An isolated sheet of SnPbSSe was studied in rSCAN, where its VBM depth below vacuum equals 4.3 eV. Within PBEsol, the (010) face of B2NAs (space group C2/m) (6.6 Å film) is found to have a VBM depth below vacuum of 5.1 eV. The (010) surface of MgZnO2 (space group C2/m) (6.1 Å film) was studied in LDA, where its VBM depth below vacuum equals 5.3 eV. A sheet of HfZrN2Cl2 was studied in HSE06@PBE, where its VBM depth below vacuum equals 7.3 eV. Within PBEsol, the (110) face of zinc-blende AlP (space group F-43m) (17.5 Å film) is found to have a VBM depth below vacuum of 5.7 eV. The (11-20) face of ordered PbSe0.5Te0.5 (space group R-3m) (4.5 Å film) was studied in PBE, where its VBM depth below vacuum equals 4.8 eV. Within HSEsol, the (10-10) face of NiAs-type MgTe (space group P63/mmc) (7.3 Å film) is found to have a VBM depth below vacuum of 6.2 eV. Within rVV10, the (110) surface of stishovite (SiO2) (space group P42/mnm) (5.9 Å film) is found to have a VBM depth below vacuum of 8.2 eV. In the lab, SiO2 (amorphous) shows an ionisation energy of 9.4 eV. Within r²SCAN+rVV10, an isolated sheet of WMoSTe3 (space group Cm) (3 layers) (remark: doubtful) is found to have a VBM depth below vacuum of 5.3 eV. Within PBEsol, the (100) surface of SnGeO4 (space group P-421m) (9.2 Å film) is found to have a VBM depth below vacuum of 8.0 eV. Within BLYP, the (100) face of tetragonal WO3 (space group P4/ncc) (13.4 Å film) is found to have a VBM depth below vacuum of 8.5 eV. The (11-20) face of ferroelectric LiNbO3 (10.3 Å film) was studied in PBEsol, where its VBM depth below vacuum equals 7.0 eV. The (110) surface of InGaN2 (space group I-42d) (5.1 Å film) was studied in RPBE, where its VBM depth below vacuum equals 4.9 eV. Within r2SCAN, a (110) surface slab of AlAs (about 8 Å thick, with Sb for the outermost As) is found to have a VBM depth below vacuum of 5.0 eV. The (110) face of rock-salt NaH (8.5 Å film) was studied in revPBE+D3, where its VBM depth below vacuum equals 4.1 eV. An As substitutional on Bi in a sheet of LaBiO2I2 (1 in 4) was studied in PBEsol (remark: doubtful), where its VBM depth below vacuum equals 6.5 eV. Within PBEsol, the (001) face of TiO2 (space group Pnma) (13.5 Å film) is found to have a VBM depth below vacuum of 6.6 eV. Experiment gives TiO2 (P42/mnm) an ionisation energy of 7.57 eV (single crystal, (001) face, UPS work function plus XPS valence-band edge). The (101) face of RbInTe2 (space group I4/mcm) (11.3 Å film) was studied in LDA, where its VBM depth below vacuum equals 4.9 eV. Within PBE+D3(BJ), the (110) face of Ba2AgSb (space group Fm-3m) (11.8 Å film) is found to have a VBM depth below vacuum of 2.3 eV. Within rev-vdW-DF2, an isolated sheet of α-SnSe (space group Pnma) (2 layers) is found to have a VBM depth below vacuum of 4.5 eV. Experiment gives SnSe (orthorhombic (GeS-type, Pnma)) an ionisation energy of 4.92 eV ((100) face, XPS secondary cut-off). A (11-20) surface slab of LaLuO3 (about 8 Å thick (on the ordered crystal's own axes)) was studied in PBE, where its VBM depth below vacuum equals 4.2 eV. A neutral vacancy on the S sublattice (next to 2 Sn and 1 Zr) in a sheet of ZrSn2S6 (27-atom cell) was studied in SCAN (remark: doubtful), where its VBM depth below vacuum equals 6.3 eV. Within PBE, a sheet of WMoO6 (space group Pm) (2 layers) (remark: doubtful) is found to have a VBM depth below vacuum of 7.6 eV. Within HSE06@PBE, the (110) surface of zinc-blende GaSb (space group F-43m) (13.0 Å film) is found to have a VBM depth below vacuum of 4.7 eV. When it is measured, the ionisation energy is 4.76 eV (single crystal, (110) face, photoelectric threshold). The (010) face of ordered Hf0.5Zr0.5O2 (space group Pmmn) (7.1 Å film) was studied in PBE0@PBE, where its VBM depth below vacuum equals 7.3 eV. Within HSE06@PBE, a sheet of CdBr2 is found to have a VBM depth below vacuum of 8.0 eV. Within PBE+D4, the (100) face of Mg5SSe3Te (space group Imm2) (8.6 Å film) is found to have a VBM depth below vacuum of 5.5 eV. A (11-20) film of CdS (about 8 Å thick, with Te for the outermost S) was studied in LDA, where its VBM depth below vacuum equals 5.9 eV. Within LDA+SOC, an isolated sheet of rhombohedral WS2 (4 layers) (remark: doubtful) is found to have a VBM depth below vacuum of 5.1 eV. As measured, WS2 (R3m) has an ionisation energy of 5.74 eV (film, 1 layer). Within PBE, the (010) face of SnGeSTe (space group Cm) (6.3 Å film) is found to have a VBM depth below vacuum of 4.7 eV. Within PBEsol+D3(BJ), a sheet of BiSbTe3 (space group P21/m) (2 layers) is found to have a VBM depth below vacuum of 4.7 eV. Within PBE, the (010) face of Pb2SnSe2Te (space group Imm2) (9.3 Å film) is found to have a VBM depth below vacuum of 4.2 eV.